DFT results

| Crystal | Space group | experimental value | Theory | Remark | Formation energy from the elements [eV/atom] |
|---|---|---|---|---|---|
| trigonal VTiZr2N4 | P3m1, no. 156 | - | LDA | - | -1.83 |
| tetragonal AlInMn2 | P4/mmm, no. 123 | - | r2SCAN | doubtful | -0.12 |
| tetragonal ZnRhSc2 | P4/mmm, no. 123 | - | r2SCAN | - | -0.75 |
| trigonal PNO | P32, no. 145 | PNO (alloy, I-42d): formation enthalpy -371.7 kJ/mol (298 K, high-temperature solution calorimetry in sodium molybdate melt) | r2SCAN+D3(BJ) | doubtful: it includes the strain energy of another functional's geometry | -1.30 |
| hexagonal Cd2Nb | P6/mmm, no. 191 | - | WC | - | 0.29 |
| hexagonal InLa2N | P63/mmc, no. 194 | - | r2SCAN | - | -0.94 |
| rhombohedral OsNaF6 | R-3m, no. 166 | - | vdW-DF-C09 | - | -2.23 |
| trigonal HfIn2N3 | P-3m1, no. 164 | - | WC | doubtful: it includes the strain energy of another functional's geometry | -0.58 |
| cubic Mo2NbTa | F-43m, no. 216 | - | SevenNet-l3i5 (machine-learned potential) | - | -0.08 |
| hexagonal MoNbSi | P-62m, no. 189 | - | PET-OMAD-S (machine-learned potential) | - | -0.60 |
| Pb4Ge2SeTe5 | P3m1 | - | PBEsol | - | -0.28 |
| cubic MgNa2Ba | Fm-3m, no. 225 | - | SCAN | - | 0.07 |
| orthorhombic AlAgS2 | Pna21, no. 33 | - | PBEsol | - | -0.77 |
| tetragonal MgSrO2 | P4/nmm, no. 129 | - | MACE-MPA-0+D3(BJ) (machine-learned potential) | - | -2.87 |
| monoclinic VTiZrSi6 | Cm, no. 8 | - | HSE06 | - | -0.32 |
| monoclinic N2Se3O | Cc, no. 9 | - | r2SCAN+D3(BJ) | - | 0.42 |
| Sn2TiS3Se3 | P3m1 | - | rVV10 | - | -0.65 |
| orthorhombic CuIr2Y2 | Immm, no. 71 | - | LAK | doubtful: it includes the strain energy of another functional's geometry | -0.76 |
| trigonal Bi2RaO6 | P-31m, no. 162 | - | r2SCAN | - | -1.47 |
| Fr2Ag3Cl5 | C2/m | - | PET-MAD-S 1.6 (machine-learned potential) | - | -1.29 |
| tetragonal Mo2W2Ge3Si5 | P4mm, no. 99 | - | r2SCAN | - | -0.21 |
| monoclinic KGeH3 | P21/m, no. 11 | - | r2SCAN+D3(BJ)-ATM | - | -0.20 |
| triclinic HgCuNaSiSSe3 | P1, no. 1 | - | PBEsol | - | -0.47 |
| orthorhombic HgMg3O4 | Pmmm, no. 47 | - | LDA | - | -2.28 |